First-principles data

1. anticotunnite Li2O: HSE longest Li bond length in the first coordination shell 2.063 Å
2. Al3 In2 N1 P4 in R3m, keeping the Ga2Al3NP4 lattice: evGW0@r²SCAN computed band gap 0.77 eV
3. Al1 Cu2 in I4/mmm, keeping the Ni2Al lattice: r²SCAN DOS within ~0.2 eV of EF 0.220 states/eV per atom, avg. Fermi velocity vF 11.65 10⁵ m/s, modulus of rigidity (Hill average) 55.06 GPa, Young's modulus (Voigt–Reuss–Hill average) 151.1 GPa, elastic stiffness coefficient c11 270.3 GPa, elastic stiffness coefficient c12 190.1 GPa
4. Li2MgCdSb2 in P-4m2: GGA-PBEsol Debye characteristic temperature from elastic data 270.1 K
5. Cu1 La2 O6 Pd1 in R-3, (0001) biaxial strain, ε = +3%: PBEsol+DMFT largest persistent d-electron local moment in the paramagnet 0.822 μB, max. d-shell μ_inst 1.123 μB
6. Bi1 K2 Mg2 Sb1 in P4mm: PET-OMAD-S (machine-learned potential) bulk modulus B0 21 GPa
7. In1 Sb3 Te6 in R-3m, R-3m atomic arrangement with 0% mixed pairs: r²SCAN+D3(BJ) formation energy -0.20 eV atom⁻¹
8. α-Bi, under uniaxial strain of -0.75% in the [11-20] direction: r²SCAN volume 36.6 Å³ per atom [experiment: unstrained Bi (R-3m): volume = 35.07 Å³/atom (78 K, diffraction)]
9. Pb1 Se6 Sn5 in C2/m: r²SCAN volume 27.6 Å³ per atom
10. Er3 Ga1 O1 in Pm-3m: GGA-PBEsol magnetic moment 1.44 μ_B/atom
11. C2H2N4O12 in P21/c, +2.4% biaxial strain in the (010) plane: HSE06+D3(BJ) computed band gap 6.01 eV
12. ordered In0.75Ga0.25P0.25As0.75 in Cm, (001) biaxial strain, ε = -1%: r²SCAN E(ε) − E(0) 1.853 meV/atom, mean in-plane stress (negative in compression) -1.111 GPa